Task: estimate the HSEsol+SOC result for tetragonal TiWZn₄ (#123).
Answer: calculated band gap 0.00 eV

Q: What does r2SCAN give for hexagonal Ba₂PdAuP₂ (#187) (at a pressure of 6 GPa)?
A: The volume is 23.3 A^3/atom.

Task: estimate the PBEsol result for rhombohedral LuInSe₂ (#160).
Answer: ΔE_f -1.21 eV per atom

Q: What does r2SCAN give for orthorhombic Ti₃Ta₂NbMn₃Ru₃ (#35)?
A: The volume is 14.3 A^3/atom.

Q: What does WC give for orthorhombic Al₃PSb₂ (#44) (+3% equibiaxial strain in (001))?
A: The calculated minimum direct energy gap is 0.881 eV.

Q: What does HSE06 give for NaBa2SbO (P4/mmm)?
A: The volume is 28.6 A^3/atom.

Q: What does PBEsol give for rhombohedral TiTaNb₂Mo₄ (#166) (cell parameters taken from TiTaW₂Mo₄)?
A: The 300 K lattice-scattering resistivity in the basal plane is 8.839 μΩ·cm, the c-axis electron-phonon resistivity at 300 K is 8.614 μΩ·cm, the electron-phonon coupling parameter is 0.472 and the electron mean free path at 300 K is 8.252 nm.

Q: What does WC give for KTaP2 (I-42d)?
A: The electron band mass is 0.69 m₀.

Task: estimate the PBEsol result for trigonal RaCd₂Sb₂ (#164) (cell parameters taken from RaCd₂As₂) (remark: without LO-TO splitting).
Answer: highest phonon wavenumber at q = 0 (without LO–TO splitting) 180 cm^-1

Q: What does PBEsol give for orthorhombic YVO₄ (#63) (remark: without LO-TO splitting)?
A: The highest phonon wavenumber at q = 0 (without LO–TO splitting) is 938 cm^-1.
Experimentally, YVO4 (I41/amd) has a highest zone-centre phonon of 891.1 cm⁻¹ (Raman).

Task: estimate the HSE06 result for Rb2LiBi (Cmcm) (remark: without LO-TO splitting).
Answer: highest phonon wavenumber at q = 0 (without LO–TO splitting) 410 cm^-1

Q: What does EV93 give for Ca3Ta2O8 (R-3m)?
A: The calculated band gap is 4.85 eV.